[PET-OMAD-S (machine-learned potential)] tetragonal BaRu₂SbP (space group I4mm): formation energy = -0.68 eV/atom
[PET-OMat-S (machine-learned potential)] orthorhombic CrNi₃As₂ (space group Ibam): formation energy = -0.15 eV/atom
[PET-OMat-S (machine-learned potential)] tetragonal Cr₂Co₅Ni (space group I4/mmm): formation energy = 0.04 eV/atom
[MS0] Bi2Te3 (space group Fdd2) (remark: doubtful: it includes the strain energy of another functional's geometry): formation energy = -0.08 eV/atom [lab value: Bi2Te3 (R-3m): formation enthalpy = -79.21 kJ/mol (powder, 298 K, EMF of concentration cells)]
[vdW-DF-cx] rhombohedral Ba₃W₂O₉ (space group R3̄m): formation energy = -3.08 eV/atom
[PET-OMAD-S (machine-learned potential)] tetragonal CuAsSe₄ (space group I4̄): formation energy = 0.12 eV/atom
[r2SCAN] rhombohedral Ca₃RuS₆ (space group R3̄c): formation energy = -1.30 eV/atom
[HSE06] Cu2GaAlS4 (space group Ama2): formation energy = -0.79 eV/atom